Calculated properties

With r²SCAN, we obtain for TaW (space group Cmmm) (remark: without LO-TO splitting) a maximum zone-center phonon frequency (no LO-TO splitting) of 194 cm^-1.

With GGA-PBEsol, we obtain for SrNi (space group P63/mmc, no. 194) (remark: without LO-TO splitting) a maximum zone-center phonon frequency (no LO-TO splitting) of 286 cm^-1.

Calculations on InGe2Te3 (space group P-3m1, no. 164) with PET-MAD-S 1.6 (machine-learned potential) (remark: without LO-TO splitting) yield a maximum zone-center phonon frequency (no LO-TO splitting) of 154 cm^-1.

Calculations on TaNi2Si2 (space group I4/mmm, no. 139) (external pressure of 10 GPa) with HSE (remark: without LO-TO splitting) yield a maximum zone-center phonon frequency (no LO-TO splitting) of 603 cm^-1.

Calculations on RbK2NaI4 (space group P2/m, no. 10) with HSE (remark: without LO-TO splitting) yield a maximum zone-center phonon frequency (no LO-TO splitting) of 125 cm^-1.

Calculations on ordered AgIn0.5Ga0.5 (space group P4/mmm, no. 123) with HSE (remark: without LO-TO splitting) yield a maximum zone-center phonon frequency (no LO-TO splitting) of 135 cm^-1.

Calculations on Si4GeC3 (space group P-43m, no. 215) (+1.6% (001) biaxial strain, out-of-plane dimension fixed) with r²SCAN (remark: without LO-TO splitting) yield a maximum zone-center phonon frequency (no LO-TO splitting) of 645 cm^-1.

With HSE, we obtain for Cs2NaCdF6 (space group Fm-3m) (at 4 GPa) (remark: without LO-TO splitting) a maximum zone-center phonon frequency (no LO-TO splitting) of 432 cm^-1.

Calculations on Al4P2BiSb (space group P-4m2, no. 115) with r²SCAN (remark: without LO-TO splitting) yield a maximum zone-center phonon frequency (no LO-TO splitting) of 414 cm^-1.

Calculations on AlB2P3 (space group P3m1, no. 156) with GGA-PBEsol (remark: without LO-TO splitting) yield a maximum zone-center phonon frequency (no LO-TO splitting) of 746 cm^-1.

With MACE-MPA-0 (machine-learned potential), we obtain for CaMgAg4 (space group F-43m) (remark: without LO-TO splitting) a maximum zone-center phonon frequency (no LO-TO splitting) of 192 cm^-1.

Experiment gives Mg2Si (Fm-3m) at ambient pressure a highest zone-centre phonon of 267 cm⁻¹ (at 300 K). Calculations on Mg2Si (space group Fm-3m) (at 3 GPa) with r²SCAN (remark: without LO-TO splitting) yield a maximum zone-center phonon frequency (no LO-TO splitting) of 311 cm^-1.

With GGA-PBEsol, we obtain for Ca2Co3Au (space group R-3m, no. 166) (remark: without LO-TO splitting) a maximum zone-center phonon frequency (no LO-TO splitting) of 242 cm^-1.

Calculations on ordered GaAs0.25Sb0.75 (space group Amm2, no. 38) with r²SCAN (remark: without LO-TO splitting) yield a maximum zone-center phonon frequency (no LO-TO splitting) of 233 cm^-1.

Calculations on MnC4 (space group Pnnm, no. 58) (lattice fixed to that of MnB4) with SevenNet-0 (machine-learned potential) (remark: without LO-TO splitting) yield a maximum zone-center phonon frequency (no LO-TO splitting) of 1246 cm^-1.

Calculations on Fr2RbH3 (space group I4/mmm) with r2SCAN+D3(BJ)-ATM (remark: without LO-TO splitting) yield a maximum zone-center phonon frequency (no LO-TO splitting) of 648 cm^-1.

With r²SCAN, we obtain for CaMgTe2 (space group Cmcm) (remark: without LO-TO splitting) a maximum zone-center phonon frequency (no LO-TO splitting) of 273 cm^-1.

With HSE, we obtain for TiRh5 (space group Cmmm) (remark: without LO-TO splitting) a maximum zone-center phonon frequency (no LO-TO splitting) of 270 cm^-1.

With PET-OMat-S (machine-learned potential), we obtain for TaRuNiCu (space group Pmmm) (-2.4% biaxial strain in the (001) plane) (remark: without LO-TO splitting) a maximum zone-center phonon frequency (no LO-TO splitting) of 255 cm^-1.

Calculations on LaScSe3 (space group Pnma, no. 62) with PET-OMat-S+D3(BJ) (machine-learned potential) (remark: without LO-TO splitting) yield a maximum zone-center phonon frequency (no LO-TO splitting) of 270 cm^-1.

Calculations on SrAg5Zn (space group I-4m2, no. 119) with SevenNet-l3i5 (machine-learned potential) (remark: without LO-TO splitting) yield a maximum zone-center phonon frequency (no LO-TO splitting) of 173 cm^-1.

Calculations on In4PAs2Sb (space group I-4) with GFN1-xTB (tight binding) (remark: without LO-TO splitting) yield a maximum zone-center phonon frequency (no LO-TO splitting) of 317 cm^-1.

Calculations on Ba2SrAs2 (space group P-3m1, no. 164) (+1.5% (0001) biaxial strain) with DFT-LDA (remark: without LO-TO splitting) yield a maximum zone-center phonon frequency (no LO-TO splitting) of 141 cm^-1.

With SevenNet-0 (machine-learned potential), we obtain for VIr7 (space group Fm-3m) (remark: without LO-TO splitting) a maximum zone-center phonon frequency (no LO-TO splitting) of 124 cm^-1.